Simulation summary

DFT (r2SCAN) predicts that Ti2TaNb2O7(PO4)3 (P1, No. 1) has a volume of 11.5 Å³ per atom.
r²SCAN+rVV10 predicts that CsSc13Hf6S32 (P2/m, No. 10) has a bulk modulus of 23 GPa.
DFT (r2SCAN) gives CrTaO4 (P2/c, No. 13) a magnetic moment of 0.00 μB per atom.
DFT (r2SCAN) gives Li2CaO2 (P6_3/mmc, No. 194) a formation energy of -2.40 eV per atom.
DFT (r2SCAN) gives the (11-22) face of Mn2HfO6 (P-31m, No. 162) a surface energy of 1.55 J/m².
DFT (r2SCAN) predicts that the (10-11) face of LaRuInH2 (P6_3/mmc, No. 194) has a work function of 3.30 eV.
DFT (r2SCAN) gives ScHf2TiC4 (R-3m, No. 166) a formation energy of -0.85 eV per atom.
DFT (r2SCAN) gives the (110) face of monoclinic Pt3Si (slab: large) an adsorption energy of H by r2SCAN of -0.62 eV, an adsorption energy of S by r2SCAN of -1.43 eV and an adsorption energy of H less that of S by r2SCAN of 0.81 eV.
r²SCAN+rVV10 predicts that the (20-1) face of high-pressure monoclinic NbS3 has a surface energy of 0.32 J/m².
DFT (LDA) gives ScPdSn (F-43m, No. 216) a calculated band gap of 0.00 eV.
DFT (r2SCAN) predicts that the (0001) face of Pb2PoO6 (P-31m, No. 162) has a surface energy of 0.76 J/m².
DFT (r2SCAN) predicts that the (111) face of Ni4PtB3 (I4/mcm, No. 140) (spin polarisation off) (remark: perhaps lowered by a distortion) has a surface energy of 1.67 J/m².
DFT (r2SCAN) gives orthorhombic CaTa2O6 a density of 7.41 g/cm³, an energy above competing phases of -29 meV/atom and a cohesive energy of 7.18 eV/atom.
a hydrogen-like model (on r²SCAN's band mass) gives the N_O defect in Sm2Zr2O5SeS (P4/nmm, No. 129) (remark: a hydrogen-like estimate; 4f levels left out) a defect's deepest level, from the nearer band edge of 0.04 eV and a dopant acceptor level above the valence-band top of 0.04 eV.
DFT (r2SCAN) gives the (120) face of ordered Hf1.5Ti0.5N (Amm2, No. 38) a surface energy of 2.20 J/m².
DFT (r2SCAN) gives ScAg3 (I4/mmm) a volume of 18.1 Å³ per atom.
hybrid DFT (HSE06) predicts that Rb7Ti8O20 (P2_1/m, No. 11) has a calculated band gap of 0.41 eV.
DFT (r2SCAN) predicts that Tl2Hf2O5 (P-1) has a volume of 16.5 Å³ per atom.
DFT (r2SCAN) predicts that the (112) face of Na3VO4 (I-42m, No. 121) has a surface energy of 0.63 J/m².
DFT (r2SCAN) predicts that coesite (SiO2) (C2/c, No. 15) has a hole self-trapping energy of 0.60 eV and a depth of the self-trapped hole's level of 1.96 eV.
DFT (r2SCAN) gives Ba10Ru2O13 (Cmmm, No. 65) a largest atomic moment of 1.33 μB, a magnetisation of 0.00 T, a size of the spin polarisation at Fermi level of 0.00 % and a lead of parallel spins over the best other order of -40.5 meV per magnetic atom.
DFT (r2SCAN) predicts that ScZr2N3 (Immm, No. 71) has a density of 6.31 g/cm³, an energy above competing phases of 2 meV/atom, a cohesive energy of 7.01 eV/atom and a states at Fermi level of 0.26 per eV per atom.
DFT (PBEsol) predicts that BaLa2SnOS (P4/nmm) has a volume of 28.0 Å³ per atom.
learned potential, on a structure that it relaxed and DFT didn't predicts that the (001) face of MgNiSi (P4/nmm, No. 129) has an adsorption energy of H by a learned potential, on a structure that it relaxed and DFT didn't of -0.31 eV, an adsorption energy of CO by a learned potential, on a structure that it relaxed and DFT didn't of -0.48 eV and an adsorption energy of H less that of CO by a learned potential, on a structure that it relaxed and DFT didn't of 0.18 eV.
r²SCAN+rVV10 predicts that InAl2As3 (Cc) has a magnetic moment of 0.00 μB per atom.
r²SCAN+rVV10 gives the (210) surface of Cs8PdI6 (Fm-3m) a surface energy of 0.18 J/m².
r²SCAN+rVV10 predicts that NbInGa6Sb8 (F-43m, No. 216) has a shear modulus of 27 GPa and a Young's modulus of 69 GPa.
DFT (LDA) gives ordered W0.5Mo0.5Re (Fm-3m, No. 225) a magnetic moment of 0.00 μB per atom.
r²SCAN+rVV10 predicts that BeZnAsI (P21/m) has a volume of 23.3 Å³ per atom.
r²SCANh gives K2Na2Bi2Si2O7(CO3)2 (C2) a volume of 13.6 Å³ per atom.
a Pourbaix diagram (r²SCAN+rVV10, with tabulated energies of ions and oxides) gives Y8Bi7Te9 (P-4m2, No. 115) (pH: 7) a driving force to decompose in water at pH 7 and 0 V of 0.90 eV per atom, a share of its atoms other than O and H that dissolve or leave as gas at pH 7 and 0 V of 33 % and a volume of the solids with oxygen that it turns into at pH 7 and 0 V, over its own of 0.0.
hybrid DFT (HSE06) gives As4O6 (Cmcm, No. 63) a calculated least direct gap of 5.28 eV. When As4O6 (monoclinic, P21/c) is measured, the band gap is 4.0 eV.